Within hybrid DFT (HSE06), calcium substituting for potassium (3-fold site) in potassium niobium arsenide K₇NbAs₄ in #31 (1 in 14) is found to have a calculated widest gap near the Fermi level of 0.778 eV, a calculated gap between filled and empty levels of 0.703 eV, a net spin moment of the cell of 1 μB and a largest spin moment on one atom of 0.200 μB. In the lab, undoped K7NbAs4 (Pmn21) shows a band gap of 1.8 eV.
Antimony substituting for sulfur (site 1 of 2) in potassium iridium sulfide KIrS₂ in #160 (1 in 14) was studied in SG4, where its calculated widest gap near the Fermi level equals 1.073 eV and its calculated gap between filled and empty levels equals 0.000 eV.
Within DFT (r2SCAN), a neutral tellurium-on-selenium antisite (site 1 of 2) in Cd₄SSe₂Te in #28 (32-atom cell) is found to have a calculated widest gap near the Fermi level of 0.919 eV and a calculated gap between filled and empty levels of 0.919 eV.
Aluminum substituting for copper in copper(II) molybdate-III in #2 (1 in 4) was studied in Hartree-Fock (remark: not the ground state; doubtful), where its calculated widest gap near the Fermi level equals 8.874 eV.
Sulfur substituting for oxygen (site 1 of 3) in FeSeO₃F in #14 (1 in 24) was studied in hybrid DFT (HSE06) (remark: not the ground state; doubtful: the cell isn't fully relaxed), where its calculated widest gap near the Fermi level equals 2.596 eV, its calculated gap between filled and empty levels equals 2.596 eV, its net spin moment of the cell equals 40 μB and its largest spin moment on one atom equals 4.188 μB.
Within GW (G0W0 from r2SCAN), sulfur substituting for oxygen (site 2 of 2) in yttrium scandium oxide Y₃ScO₆ in #148 (1 in 24) is found to have a calculated widest gap near the Fermi level of 5.845 eV and a calculated gap between filled and empty levels of 5.845 eV.
A sheet of ZrTe (zirconium monotelluride) was studied in hybrid DFT (HSE06) (remark: doubtful), where its calculated widest gap near the Fermi level equals 0.239 eV and its calculated gap between filled and empty levels equals 0.239 eV.
Within hybrid DFT (HSE06), sulfur substituting for oxygen in NiO (nickel monoxide) in #166 (1 in 14) is found to have a calculated widest gap near the Fermi level of 4.068 eV, a calculated gap between filled and empty levels of 4.068 eV, a net spin moment of the cell of 0.000 μB and a largest spin moment on one atom of 1.705 μB. Experimentally, undoped NiO (R-3m) has a band gap of 4.0 eV (powder, O K-edge x-ray emission and absorption).
Scandium substituting for zinc in LiNbO3-type zinc metatitanate (1 in 8) was studied in hybrid DFT (HSE06), where its calculated widest gap near the Fermi level equals 4.345 eV and its calculated gap between filled and empty levels equals 0.000 eV. Measurements on undoped ZnTiO3 (R-3) find a band gap of 3.1 eV.
Within hybrid DFT (HSE06), a neutral tin-on-tellurium antisite (next to 2 Mg, 3 Pb and 1 Sn) in magnesium lead tin telluride MgPb₃Sn₂Te₆ in #2 (36-atom cell) is found to have a calculated widest gap near the Fermi level of 0.628 eV and a calculated gap between filled and empty levels of 0.000 eV.
Gold substituting for silver in AgInP₂Se₆ in #163 (1 in 4) was studied in DFT (LDA), where its calculated widest gap near the Fermi level equals 0.329 eV and its calculated gap between filled and empty levels equals 0.329 eV.
MgZnGa₂Al₂O₈ in #44 was studied in hybrid DFT (HSE06), where its calculated widest gap near the Fermi level equals 5.425 eV and its calculated gap between filled and empty levels equals 5.425 eV.
Within hybrid DFT (HSE06), K₃NbSeTe₃ in #160 is found to have a calculated widest gap near the Fermi level of 1.755 eV and a calculated gap between filled and empty levels of 1.755 eV.
Within evGW0@PBEsol, the beryllium zinc telluride BeZn₃Te₄ in #215 is found to have a calculated widest gap near the Fermi level of 2.643 eV and a calculated gap between filled and empty levels of 2.643 eV.
Nitrogen substituting for phosphorus (site 1 of 2) in Ga₄P₂AsSb in #17 (1 in 8) was studied in hybrid DFT (HSE06) (remark: doubtful), where its calculated widest gap near the Fermi level equals 0.373 eV.
Iridium substituting for strontium (4-fold site) in SrHfO₃ (strontium hafnate) in #63 (1 in 8) was studied in DFT (LDA) (remark: doubtful), where its calculated widest gap near the Fermi level equals 1.280 eV. Measurements on undoped SrHfO3 (cubic perovskite, Pm-3m) find a band gap of 6.1 eV.
Cadmium substituting for zinc (site 1 of 2) in monoclinic zinc diarsenide (1 in 16) was studied in DFT (r2SCAN), where its calculated widest gap near the Fermi level equals 0.450 eV and its calculated gap between filled and empty levels equals 0.450 eV. When undoped ZnAs2 (monoclinic, P21/c) is measured, the band gap is 1.05 eV (exciton optical spectroscopy).
Within r2SCAN+rVV10, lead substituting for gallium (site 4 of 5) in indium gallium selenide In₃Ga₅Se₈ in #156 (1 in 15) (remark: doubtful) is found to have a calculated widest gap near the Fermi level of 0.369 eV.
Within rev-vdW-DF2, a neutral lead monovacancy (site 1 of 2) in lead cadmium tin telluride Pb₂CdSnTe₄ in #160 (32-atom cell) is found to have a calculated widest gap near the Fermi level of 0.415 eV and a calculated gap between filled and empty levels of 0.000 eV.
Indium substituting for zinc in lanthanum zinc vanadium oxide La₂ZnVO₆ in #148 (1 in 4) was studied in DFT (r2SCAN), where its calculated widest gap near the Fermi level equals 1.461 eV and its calculated gap between filled and empty levels equals 0.000 eV.
A neutral interstitial xenon atom in lithium ruthenium fluoride LiRuF₆ in #149 (24-atom cell) was studied in MS-B86bl, where its calculated widest gap near the Fermi level equals 0.412 eV and its calculated gap between filled and empty levels equals 0.317 eV.
Silver substituting for zinc (site 2 of 2) in cadmium mercury zinc telluride CdHgZn₂Te₄ in #160 (1 in 8) was studied in hybrid DFT (HSE06), where its calculated widest gap near the Fermi level equals 0.998 eV and its calculated gap between filled and empty levels equals 0.000 eV.
A neutral nitrogen monovacancy in MnN₂Cl₂ in #12 (35-atom cell) was studied in rVV10 (remark: not the ground state; doubtful: the cell isn't fully relaxed), where its calculated widest gap near the Fermi level equals 1.617 eV and its calculated gap between filled and empty levels equals 1.617 eV.
Germanium substituting for boron (site 2 of 2) in Ba₅B₄O₁₀F₂ in #15 (1 in 8) was studied in HSE12 (remark: doubtful), where its calculated widest gap near the Fermi level equals 2.589 eV.